First-principles data

rutile-type MnF$_2$ was studied in LAK, where its spin moment of Mn equals 4.24 μB. Experiment gives it an ordered moment of 5 μB (rutile, for Mn).

Within MS2, Mn2Al3Si3O11(OH)3 [P21/m] is found to have a spin moment of Mn of 4.21 μB.

Within rev-vdW-DF2, MnAl2O4 spinel [Fd-3m] is found to have a spin moment of Mn of 3.85 μB. As measured, it has an ordered moment of 3.58 μB (spinel, for Mn, 4.2 K, tetrahedral site, inversion 0.042, not corrected for inversion, neutron diffraction).

Bi$_2$MnTe$_4$ [R-3m, rhombohedral] was studied in r2SCAN, where its spin moment of Mn equals 4.50 μB. Experiment gives it an ordered moment of 4.04 μB (for Mn, 10 K, neutron powder diffraction).

Heusler Rh$_2$MnSn was studied in r2SCAN, where its spin moment of Mn equals 4.02 μB.

olivine LiMnPO$_4$ was studied in PBE+D3 (remark: D3 may have made this false), where its spin moment of Mn equals 4.09 μB. When it is measured, the ordered moment is 4.29 μB (for Mn).

Cu2Sb-type Mn$_2$Sb was studied in r2SCAN, where its spin moment of Mn equals 4.26 μB. As measured, Mn2Sb (P4/nmm) has an ordered moment of 2.13 μB (single crystal, for Mn, single-crystal neutron diffraction extrapolated to 0 K).

tetragonal Mn$_2$B [I4/mcm, tetragonal] was studied in MS2, where its spin moment of Mn equals 2.35 μB and its spin moment of B equals 0.00 μB.

Within optB86b-vdW, MnSn$_2$ [I4/mcm, tetragonal] is found to have a spin moment of Mn of 2.58 μB. As measured, it has an ordered moment of 2.33 μB (tetragonal, for Mn, 4.2 K).

alpha-MnSO$_4$ was studied in PBE, where its spin moment of Mn equals 4.11 μB. Experimentally, MnSO4 (Cmcm) has an ordered moment of 4.8 μB (for Mn, 4.2 K, neutron powder diffraction).

hexagonal Mn$_5$Si$_3$ was studied in r²SCAN+D3, where its spin moment of Mn equals 3.22 μB. Experimentally, Mn5Si3 (P63/mcm) has an ordered moment of 2.3 μB (for Mn, the largest of the sites' moments).

Within vdW-DF2, pyrite-type MnTe$_2$ is found to have a spin moment of Mn of 4.18 μB. Experiment gives it an ordered moment of 5 μB (cubic, for Mn, 4.2 K).